crystal & symmetry & method & remark & longitudinal speed of sound in a polycrystal [km/s] & transverse speed of sound in a polycrystal [km/s] & elastic Debye temperature [K] & measured \\
\hline
PbNbO3 & Pm-3m & SevenNet-l3i5 (machine-learned potential) & - & 5.470 & 2.732 & 379.1 & - \\
NiCu2 & Fm-3m & r2SCAN & - & 4.237 & 0.670 & 96.62 & - \\
cuprite (cuprous oxide) & - & MACE-MPA-0 (machine-learned potential) & - & 4.589 & 1.197 & 172.2 & longitudinal speed of sound 4.5 km/s (single crystal), Debye temperature 185 K (cuprite, low-temperature limit) \\
InAl$_{5}$P$_{6}$ & Pmm2, no. 25 & r2SCAN & - & 7.306 & 4.132 & 493.4 & - \\
Hg4TeSe3 & P-43m & PET-OMAD-S (machine-learned potential) & - & 2.861 & 1.305 & 140.5 & - \\
ruthenium & Fm-3m, no. 225 & GFN1-xTB (tight binding) & - & 5.880 & 3.536 & 482.4 & Ru (P63/mmc): longitudinal speed of sound 6.534 km/s (298 K); Ru (hcp, P63/mmc): transverse speed of sound 3740 m/s; Ru (hexagonal, P63/mmc): Debye temperature 600 K \\
wurtzite GaAs & P63mc & PBEsol & - & 4.901 & 2.803 & 325.9 & GaAs (F-43m): longitudinal speed of sound 5.24 km/s, transverse speed of sound 3.35 km/s (single crystal, 300 K, piezoelectrically active shear mode), Debye temperature 344 K (0 K) \\
rock-salt indium nitride & Fm-3m, no. 225 & LDA & - & 6.244 & 3.570 & 510.2 & InN (P63mc): Debye temperature 660 K (calorimetric, fit over narrow temperature range, heat capacity Debye fit) \\
BaSrZr2O6 & Fm-3m & SevenNet-0 (machine-learned potential) & - & 7.003 & 3.973 & 532.0 & - \\
KPdF3 & Pm-3m & r2SCAN & - & 4.949 & 2.155 & 292.4 & - \\
iron mononitride & Fm-3m, no. 225 & MACE-MPA-0 (machine-learned potential) & not the ground state & 4.803 & 2.788 & 450.7 & - \\
L12 Pt3Zn & Pm-3m & CHGNet 0.3.0 (machine-learned potential) & - & 3.730 & 1.273 & 173.9 & - \\
Rb2WCl6 & Fm-3m & SevenNet-l3i5 (machine-learned potential) & - & 2.131 & 1.033 & 111.0 & - \\
Pr$_{3}$ZnC & Pm-3m, no. 221 & SevenNet-l3i5 (machine-learned potential) & - & 4.283 & 2.204 & 244.8 & - \\
PtInAl & F-43m, no. 216 & PET-OMAD-S (machine-learned potential) & - & 3.957 & 1.701 & 212.6 & - \\
Ba$_{2}$TiNbO$_{6}$ & Fm-3m, no. 225 & SevenNet-l3i5 (machine-learned potential) & - & 6.500 & 3.614 & 500.3 & - \\
LiPtInGa & F-43m, no. 216 & PET-OMAD-S (machine-learned potential) & - & 3.534 & 1.347 & 181.5 & - \\
CsCl-type ScRh & - & PET-OMat-S (machine-learned potential) & - & 5.546 & 3.022 & 391.1 & Debye temperature 409 K (CsCl type, calorimetric, extrapolated to 0 K) \\
iron & Fm-3m, no. 225 & MACE-MPA-0 (machine-learned potential) & - & 4.272 & 2.898 & 432.5 & Fe (Im-3m): longitudinal speed of sound 5957 m/s (293 K, soft iron), transverse speed of sound 3240 m/s (298 K, Armco iron), Debye temperature 453 K (calorimetric, heat capacity Debye fit) \\
TiMoCu$_{4}$ & F-43m, no. 216 & PET-OMat-S (machine-learned potential) & - & 5.232 & 2.579 & 363.6 & - \\
Zn$_{4}$SeS$_{3}$ & P-43m, no. 215 & Stillinger-Weber (force field) & - & 5.292 & 2.697 & 327.2 & - \\
W & Im-3m & GFN1-xTB (tight binding) & - & 5.130 & 2.799 & 360.8 & longitudinal speed of sound 5.22 km/s (polycrystal, 295 K), transverse speed of sound 2890 m/s (298 K, annealed), Debye temperature 315 K (average value) \\
L12 Pt$_{3}$Ga & Pm-3m, no. 221 & MACE-MPA-0 (machine-learned potential) & - & 4.094 & 1.897 & 256.0 & - \\
lead(II) oxide & Fm-3m, no. 225 & MACE-MPA-0 (machine-learned potential) & - & 3.680 & 1.794 & 227.5 & - \\